Formula; Space group; Case; Method; Remark; Result; measured
Al2NP; R3m; +1% uniaxial strain along [1-100], other dimensions held; mBJ; -; calculated band gap 0.4 eV; -
Pb6HgZnSe8; P2/m; +1.2% biaxial strain in the (001) plane; DFT (PBE); -; "hole mass (harmonic mean over directions) 0.313 m_e; energy relative to the unstrained cell 1.062 meV/atom; mean in-plane stress, positive in tension 0.506 GPa"; -
InNi2Ti; Fm-3m; -; DFT (PBEsol); -; volume 14 Å³ per atom; -
TaSi2C3; P3m1; -0.5% biaxial strain in the (0001) plane; DFT (PBEsol); -; "lattice constant a 3.141 Å; lattice constant c 8.065 Å; density 6.581 g/cm³; mean distance to the nearest neighbour 1.925 Å; shortest distance from Ta to its first shell of neighbours 2.035 Å; longest distance from Ta to its first shell of neighbours 2.154 Å"; -
1T-tantalum disulfide; -; -; PBE+D3(BJ); -; "resistivity times mean free path, ρλ (in the basal plane) 9.654 10⁻¹⁶ Ω m²; resistivity times mean free path, ρλ (along c) 33.92 10⁻¹⁶ Ω m²; energy relative to the trigonal prismatic (2H) structure 18.41 meV/atom"; -
MnSnBa2O6; P4/mmm; -; DFT (PBE); not the ground state; volume 13 Å³ per atom; -
WSSe; P3m1; -; DFT (PBEsol); doubtful: it includes the strain energy of another functional's geometry; energy relative to the P-6m2 order with 30% unlike pairs -3.425 meV/atom; -
alpha-GaPO4; P3121; +1.5% biaxial strain in the (0001) plane, other dimensions held; HSE06@PBE; -; calculated smallest direct gap 6.366 eV; unstrained GaPO4 (P3121): band gap 7.1 eV
Si2CGe; R3m; -1% biaxial strain in the (0001) plane; GFN1-xTB (tight binding); -; volume 16 Å³ per atom; -
ZrTi3NbN5; I4mm; -; DFT (PBE); -; volume 10 Å³ per atom; -
Co2AgPd; P2/m; -; WC; -; "density of states within about 0.2 eV of the Fermi level 1.171 states/eV per atom; mean Fermi velocity 2.817 10⁵ m/s; spin polarisation near the Fermi level -74.33 %; largest spin moment on one atom 1.808 μB"; -
Cu3TaTe4; P-43m; -; DFT (PBE); -; "lowest optical phonon at the zone centre (negative if imaginary) 62.84 cm⁻¹; mean electronic relative permittivity 8.927; long-wavelength refractive index (mean over directions) 2.988; birefringence (extraordinary less ordinary index) 0.000"; -
xifengite (Fe5Si3); -; -; vdW-DF-C09; -; net moment 0.9 μB per atom; saturation moment per atom 0.606 μB (D8_8 (Mn5Si3 type), 0 K)
NaRbHI; P4mm; +1% uniaxial strain along [001]; DFT (PBE); -; volume 35 Å³ per atom; -
Zn2MgO3; Cm; +1% biaxial strain in the (001) plane; DFT (LDA); -; hole mass (harmonic mean over directions) 0.707 m_e; -
wurtzite AlSb; P63mc; +2% biaxial strain in the (10-10) plane; DFT (PBE); -; volume 31 Å³ per atom; unstrained AlSb (F-43m): volume 28.86 Å³/atom (diffraction)
BeLa2As2Te; P-6m2; -; PW91; -; hole mass (harmonic mean over directions) 0.446 m_e; -
Mg3AsH3; Pm-3m; -; DFT (LDA); -; energy of formation -0.1 eV per atom; -
2-manganese tetraphosphide; -; -; DFT (PBEsol); -; "density 4.191 g/cm³; mean distance to the nearest neighbour 2.198 Å; lattice constant a 5.061 Å; lattice constant b 5.770 Å; lattice constant c 5.805 Å; shortest distance from Mn to another atom 2.199 Å"; density 4.065 g/cm³ (triclinic 2-layer (2L), 298 K, X-ray density), a = 5.861, b = 5.104, c = 5.836 Å (diffraction, on the paper's own axes)
In2GeSiO7; Cm; -; DFT (PBE); -; "lowest optical phonon at the zone centre (negative if imaginary) 95.93 cm⁻¹; mean electronic relative permittivity 3.700; long-wavelength refractive index (mean over directions) 1.923"; -
W4TaHf; F-43m; -; SevenNet-l3i5 (machine-learned potential); without LO-TO splitting; top optical phonon 249 cm⁻¹; -
selenium; Pbam; -; PBE+D3(BJ); -; volume 22 Å³ per atom; Se (P21/c): volume 28.47 Å³/atom (173 K, diffraction)
rock-salt zirconium monoarsenide; -; -; PET-MAD-S 1.6 (machine-learned potential); -; "shear modulus (Hill average) 54.62 GPa; Young's modulus (Hill average) 140.2 GPa; elastic constant C11 265.4 GPa; elastic constant C12 29.06 GPa; elastic constant C44 30.67 GPa"; -
lithium hexachloroniobate; R-3; -0.8% uniaxial strain along [0001]; DFT (PBEsol); -; volume 23 Å³ per atom; -
nickel fluoride; -; 2D form; DFT (LDA); -; ionization potential 7.2 eV; -
AgCuCl2; P4/mmm; -; DFT (PBEsol); without LO-TO splitting; top optical phonon 231 cm⁻¹; -
CdK4P2; R-3m; -; DFT (PBEsol); -; energy of formation -0.3 eV per atom; -
Ta2Se5; Cmmm; -; WC; doubtful: it includes the strain energy of another functional's geometry; energy of formation -0.4 eV per atom; -
ordered MoSe1.5Te0.5; Imm2; -0.75% biaxial strain in the (010) plane; r²SCAN+rVV10; -; calculated band gap 0.8 eV; MoSe1.5Te0.5 (alloy, P63/mmc): optical gap 1.42 eV (1 layer, photoluminescence peak)
gold diantimonide; Fm-3m; -; DFT (PBEsol); -; lowest optical phonon at the zone centre (negative if imaginary) 86.38 cm⁻¹; -
Sn2Ge2SSe3; Pm; +3.6% shear strain between [010] and [001]; rev-vdW-DF2; -; "hole mass (harmonic mean over directions) 0.361 m_e; energy relative to the unstrained cell 1.217 meV/atom; shear stress 0.441 GPa"; -
AlCuCs2I6; P4/mmm; -; PET-OMAD-S (machine-learned potential); -; lowest optical phonon at the zone centre (negative if imaginary) -87.84 cm⁻¹; -